Task: estimate the HSE06 result for silicon ditelluride [I-42d, tetragonal].
Answer: theoretical band gap 2.27 eV

Q: What does HSE06 give for YBiSc2(BO3)4 [P-1, triclinic]?
A: The theoretical band gap is 5.30 eV.

Q: What does HSE06 give for Be4ThN4 [I422, tetragonal]?
A: The theoretical band gap is 2.34 eV.

Q: What does r2SCAN give for Co3Ni [P63/mmc]?
A: The theoretical band gap is 0.00 eV.

Q: What does HSE06 give for BaZnSe2 [Pnma, orthorhombic]?
A: The theoretical band gap is 2.45 eV.

Task: estimate the GW (G₀W₀@r2SCAN) result for SrNb2O4 [Pmmn, orthorhombic] (start: r²SCAN).
Answer: theoretical band gap 1.85 eV

Q: What does HSE06 give for Zn2In2Al7P9 [Imm2, orthorhombic]?
A: The theoretical band gap is 1.32 eV.

Task: estimate the r2SCAN result for MgMnSc4Se8 [F-43m, cubic].
Answer: theoretical band gap 1.13 eV

Q: What does r2SCAN give for BaSc2RuGe [P4/nmm]?
A: The theoretical band gap is 0.00 eV.

Task: estimate the HSEsol result for CsPb30Se30Br [R-3, rhombohedral].
Answer: theoretical band gap 0.78 eV

Q: What does HSE06 give for BaCu2O4 [P2/m, monoclinic]?
A: The theoretical band gap is 2.76 eV.

Q: What does HSE06 give for WMoS4 [Pc, monoclinic]?
A: The theoretical band gap is 1.48 eV.
In experiments on WMoS4 (alloy, P63/mmc), the band gap is 1.4 eV (photoluminescence at ambient conditions).

Task: estimate the HSE06 result for Na5WSbSe8 [Fdd2, orthorhombic].
Answer: theoretical band gap 2.22 eV

Q: What does HSE06 give for Cs2CuNbOTe3 [P21/c, monoclinic]?
A: The theoretical band gap is 2.20 eV.

Task: estimate the HSE06 result for LaRhO3 [Cmcm].
Answer: theoretical band gap 2.51 eV
Experimentally, LaRhO3 (perovskite, Pnma) has a band gap of 1.6 eV (approximate value).

Q: What does r2SCAN+rVV10 give for barium hexathiodiphosphate(IV) [P21/c, monoclinic]?
A: The theoretical band gap is 3.55 eV.
When it is measured, the band gap is 4.3 eV (powder, 295 K, UV-vis diffuse reflectance).

Task: estimate the HSE06 result for Ca15PoS14 [P63/mmc, hexagonal].
Answer: theoretical band gap 0.88 eV

Q: What does revTPSS give for V4Si4SbAs3 [P4mm, tetragonal]?
A: The theoretical band gap is 0.00 eV.

Q: What does HSE06 give for SrHfP2 [R-3m]?
A: The theoretical band gap is 0.00 eV.

Q: What does HSE06 give for cubic strontium tin oxide?
A: The theoretical band gap is 3.15 eV.
Measurements on SrSnO3 (perovskite, Pnma) find an optical gap of 4.06 eV.

Q: What does r2SCAN+rVV10 give for In2Te2Se [Cc]?
A: The theoretical band gap is 1.30 eV.

Task: estimate the r2SCANh result for Bi3Ge5BTeO18 [P1, triclinic].
Answer: theoretical band gap 4.58 eV

Task: estimate the HSE06+D3 result for LuAlTe3 [Cmc21, orthorhombic].
Answer: theoretical band gap 1.49 eV

Q: What does r2SCAN give for La2Pd3Ga2 [Cmcm]?
A: The theoretical band gap is 0.00 eV.